[vdW-DF3-opt1] CoSi (cobalt monosilicide) (space group #71): V/N = 11.5 Å^3/atom
[BEEF-vdW] copper iron bromide Cu₂FeBr₄ (space group #121): net spin moment = 0.00 μB/atom
[r²SCAN] Au5Sn (space group R32), at 15 GPa: V/N = 16.8 Å^3/atom; vs observed: Au5Sn (R32) at ambient pressure: volume 17.88 Å³/atom (diffraction)
[HSE06] Co5PtCu6 (space group P-62m): average DOS within approximately ±0.4 eV of the Fermi level = 0.294 states/eV per atom, spin polarisation in the vicinity of the Fermi level = -17.94 %, maximum site-projected spin moment = 2.275 μB
[r2SCAN+D3(BJ)-ATM] delafossite ScCuO₂ (space group #166), -1.6% uniaxial strain along [1-100]: calculated energy band gap = 2.39 eV; vs observed: unstrained ScCuO2 (3-layer polytype, R-3m): optical gap 3.88 eV (powder, UV-vis absorption spectra)
[WC] AgSnI3 (space group P1) (remark: doubtful): hole effective mass (harmonic mean over directions) = 0.388 m_0
[HSE06] ScTaN2O (space group Ima2): calculated minimum direct energy gap = 2.131 eV
[PET-MAD-S 1.6 (machine-learned potential)] potassium silver bismuth chloride KAgBiCl₆ (space group #5) (remark: without LO-TO splitting): highest Γ-point phonon frequency = 248 cm^-1